Simulation summary

PBEsol gives NaLi2Zr3Rh3Sn3 (Imm2) a cell volume per atom of 16.8 A^3/atom.
HSE06 predicts that Rh2In3 (P-3m1) (-0.8% uniaxial strain along [0001]) has a cell volume per atom of 19.0 A^3/atom.
PBEsol gives Mg2ZnO3 (Immm) (at 8 GPa) a cell volume per atom of 9.1 A^3/atom.
r²SCAN+rVV10 predicts that NiAu4Cu (P4/mmm) has a cell volume per atom of 15.1 A^3/atom.
r2SCAN predicts that LaLuAg2Cu2Zn6 (Imm2) (+1.6% biaxial strain in the (010) plane) has a cell volume per atom of 17.5 A^3/atom.
r²SCAN+rVV10+SOC gives Zr2PbAsTe2 (P-4m2) a cell volume per atom of 23.8 A^3/atom.
TM gives In2Sc2Zr (I4/mmm) a cell volume per atom of 22.9 A^3/atom.
r2SCAN gives YAlO3 (Pnma) (-0.8% biaxial strain in the (001) plane) a cell volume per atom of 10.1 A^3/atom. As measured, unstrained YAlO3 (P63/mmc) has a volume of 12.34 Å³/atom (diffraction).
PBEsol predicts that CsSnTeS2 (P1) has a cell volume per atom of 35.4 A^3/atom.
PET-OMAD-S (machine-learned potential) gives B2 RuHf a cell volume per atom of 16.5 A^3/atom. In the lab, RuHf (Pm-3m) shows a volume of 16.77 Å³/atom (diffraction).
rVV10 predicts that YbCd2Sb2 (P-3m1) has a cell volume per atom of 29.7 A^3/atom.
PBEsol predicts that ordered Ta1.5Nb2.5Au (Amm2) has a cell volume per atom of 17.4 A^3/atom.